First-principles data

| Crystal | Space group | Case | Method | Remark | Result | measured |
|---|---|---|---|---|---|---|
| hexagonal YZrI6 (yttrium zirconium iodide) | No. 189 | - | r2SCAN+rVV10 | - | volume per atom 41 Å³ per atom | - |
| trigonal Sr3MnTa2O9 (strontium manganese tantalum oxide) | No. 164 | - | r2SCAN+U+rVV10 | - | volume per atom 13 Å³ per atom | - |
| orthorhombic Ag2BRbS3 | No. 59 | - | an optimally tuned hybrid (PBE-based) | - | tuned short-range Fock exchange fraction α 29.3 %; spread of the Wannier function used for tuning 2.05 Å² | - |
| orthorhombic AsCu4Te3 | No. 35 | - | HSE06 | - | calculated bandgap energy 0.0 eV | - |
| orthorhombic Sr2CoTi2O7 (strontium cobalt titanium oxide) | No. 63 | - | r2SCAN+U | - | theoretical density 4.65 g cm⁻³ | - |
| monoclinic CsReCl4 (cesium rhenium chloride) | No. 15 | transition: Néel | r2SCAN linear response, Monte Carlo | - | Néel temperature from linear-response theory 219 K | - |
| monoclinic Eu2SiS4 (europium thiosilicate) | No. 11 | - | r2SCAN+rVV10 | - | magnetic moment per atom 2.0 μB per atom | - |
| trigonal Pr2Tc3O9 (praseodymium technetium oxide) | No. 165 | - | r2SCAN | 4f moments left out | magnetic moment per atom 0.0 μB per atom | - |
| Fe3NiSi4 | R3 | - | r2SCAN | - | theoretical density 6.50 g cm⁻³; energy above the lowest-energy combination of other phases -16 meV per atom; cohesive energy per atom 5.01 eV per atom; DOS(EF) 0.18 per eV per atom | - |
| rhombohedral CsAsF6 (cesium hexafluoroarsenate) | No. 148 | - | r2SCAN | - | volume per atom 17 Å³ per atom | - |
| orthorhombic PdPt4Ga3 intermetallic | No. 55 | - | PBE | - | magnetic moment per atom 0.0 μB per atom | - |
| B2 PrZn | - | - | PBE | - | volume per atom 26 Å³ per atom | volume = 24.72 Å³/atom (diffraction) |
| trigonal BaO6TeTi | No. 149 | - | r2SCAN | - | E_form -2.5 eV per atom | - |
| LaI3 | P21/m | - | r2SCAN | - | theoretical density 4.91 g cm⁻³; cohesive energy per atom 3.69 eV per atom | LaI3 (Cmcm): cohesive energy = 3.67 eV per atom (heats of formation); LaI3 (orthorhombic, Cmcm): density = 5.6 g/cm³ (298 K) |
| rhombohedral KC4N3 (potassium tricyanomethanide) | No. 160 | - | r2SCAN+rVV10 | - | magnetic moment per atom 0.0 μB per atom | - |
| cubic GdOsGa3 intermetallic | No. 221 | - | r2SCAN | - | maximum local magnetic moment 7.06 μB; Js 0.30 T; abs((N_↑ − N_↓)/(N_↑ + N_↓)) at EF 9 %; energy of the lowest non-ferromagnetic order relative to the ferromagnetic state -6 meV per magnetic atom | - |
| AgCNO | Cmcm | - | HSE06 | - | calculated minimum direct energy gap 3.38 eV | - |
| monoclinic Mn4O5 (manganese oxide) | No. 13 | - | r2SCAN | - | maximum local magnetic moment 3.90 μB; Js 0.00 T; energy of the lowest non-ferromagnetic order relative to the ferromagnetic state -98 meV per magnetic atom | - |
| tetragonal CsAgTe (cesium silver telluride) | No. 139 | - | r2SCAN+rVV10 | - | theoretical density 4.15 g cm⁻³; cohesive energy per atom 2.76 eV per atom | - |
| monoclinic CsK4Cl5 (cesium potassium chloride) | No. 12 | - | r2SCAN+rVV10 | - | calculated bandgap energy 4.8 eV | - |
| La2O2(SO4) | C2/c | - | PBE0 | - | volume per atom 14 Å³ per atom | - |
| cubic Ba2YNbO6 (BYNO) | No. 225 | - | r2SCAN | - | calculated bandgap energy 3.5 eV | band gap = 3.8 eV (powder, diffuse reflectance) |
| rhombohedral Ca3Cu2Al7 intermetallic | No. 166 | - | r2SCAN | - | magnetic moment per atom 0.0 μB per atom | - |
| Mn7F18 | R-3 | - | r2SCAN+U+rVV10 | the magnetic order is undecided | maximum local magnetic moment 4.22 μB; Js 0.76 T; energy of the lowest non-ferromagnetic order relative to the ferromagnetic state -5 meV per magnetic atom | - |
| tetragonal Li3Fe4P4 (lithium iron phosphide) | No. 99 | - | r2SCAN | - | maximum local magnetic moment 2.35 μB; Js 0.00 T; abs((N_↑ − N_↓)/(N_↑ + N_↓)) at EF 0.0 %; energy of the lowest non-ferromagnetic order relative to the ferromagnetic state -143 meV per magnetic atom | - |
| cubic SrSm3C (strontium samarium carbide) | No. 221 | - | r2SCAN | - | theoretical density 6.16 g cm⁻³; energy above the lowest-energy combination of other phases 261 meV per atom; DOS(EF) 1.16 per eV per atom | - |
| orthorhombic Ag2S4SiTl2 | No. 70 | - | r2SCAN+rVV10 | - | E_form -0.5 eV per atom | - |
| Mn2O(PO4) | C2/c | - | r2SCAN+rVV10 | - | current spin polarization P (maximized over direction) 0.0 %; maximum altermagnetic splitting ΔE_max 0.00 eV; mean altermagnetic spin-splitting energy ⟨ΔE⟩ 0.000 eV; altermagnetic (AM) stabilisation energy ΔE = min(E_non-AM) − min(EAM) -0.7 meV per magnetic atom | - |
| triclinic C32F21K7Si3 | No. 1 | - | r2SCAN+rVV10 | - | theoretical density 2.27 g cm⁻³; energy above the lowest-energy combination of other phases 102 meV per atom; cohesive energy per atom 6.10 eV per atom | - |
| KO3 | Imm2 | - | HSE06 | - | E_form -0.6 eV per atom | KO3 (I4/mcm): formation enthalpy = -0.674 eV/atom (298 K) |
| GaIr3Se5 | Pmn21 | - | r2SCAN+rVV10 | - | magnetic moment per atom 0.0 μB per atom | - |
| orthorhombic VRuAs (vanadium ruthenium arsenide) | No. 62 | - | PBE | - | theoretical density 8.60 g cm⁻³; energy above the lowest-energy combination of other phases 43 meV per atom; cohesive energy per atom 5.35 eV per atom; DOS(EF) 0.67 per eV per atom | - |